Simulation summary

| Formula | Symmetry | System | Theory | Result | experiment |
|---|---|---|---|---|---|
| AuCu<sub>4</sub>Hf | F-43m, No. 216 | +1% biaxial strain in the (001) plane | PET-OMat-S (machine-learned potential) | volume 14 Å3/atom | - |
| PTa | I4<sub>1</sub>md, No. 109 | -3.6% uniaxial strain along [001] | DFT-LDA | calculated band gap E<sub>g</sub> 0.0 eV | unstrained PTa (I41md): band gap 0 eV (metallic, no gap) |
| BeCd<sub>2</sub>STe<sub>2</sub> | I-4m2, No. 119 | - | rSCAN | volume 27 Å3/atom | - |
| NiAs-type SnCu | P63/mmc | +2% biaxial strain in the (0001) plane | rev-vdW-DF2 | DOS near E<sub>F</sub> (about ±0.2 eV) 0.339 states/eV per atom; average electron speed at the Fermi level 11.71 10⁵ m/s; average of the two in-plane principal stresses (tension taken as positive) 2.849 GPa | - |
| LaSi<sub>4</sub>Sr | I-4m2, No. 119 | - | HISS | DOS near E<sub>F</sub> (about ±0.2 eV) 0.243 states/eV per atom | - |
| AlCuNb | P6<sub>3</sub>/mmc, No. 194 | - | DFT (PBEsol) | bulk modulus 162 GPa | - |
| Hf2SnGeO8 | C222 | - | DFT (PBEsol) | lowest optical-branch frequency at the BZ center (negative for an imaginary mode) 108.6 1/cm; mean clamped-ion dielectric constant 4.238; long-wavelength index of refraction (isotropic average) 2.058 | - |
| TiRh3 | Pm-3m | - | SCAN | DOS near E<sub>F</sub> (about ±0.2 eV) 0.835 states/eV per atom; average electron speed at the Fermi level 4.288 10⁵ m/s | - |
| CsRbSrTe2O8 | R3m | - | DFT-LDA | calculated band gap E<sub>g</sub> 2.7 eV | - |
| AlBN<sub>2</sub> | R3m, No. 160 | - | mTASK | calculated direct band gap 5.491 eV | - |
| AgAu<sub>2</sub>NaSe<sub>2</sub> | C2/m, No. 12 | - | PET-OMat-S (machine-learned potential) | Hill-averaged shear modulus G<sub>H</sub> 5.54 GPa; Young's modulus (Voigt–Reuss–Hill average) 14.57 GPa; ν (Hill average) 0.316; isotropic aggregate V<sub>P</sub> 1.760 km s⁻¹; S-wave velocity of the polycrystalline material 0.913 km s⁻¹; Debye temperature derived from elastic moduli 99.69 K | - |
| As<sub>2</sub>In<sub>4</sub>PSb | I-4, No. 82 | -1% biaxial strain in the (001) plane | HSE06 hybrid DFT | calculated direct band gap 0.485 eV; strain energy 1.550 meV per atom; average of the two in-plane principal stresses (tension taken as positive) -0.818 GPa | - |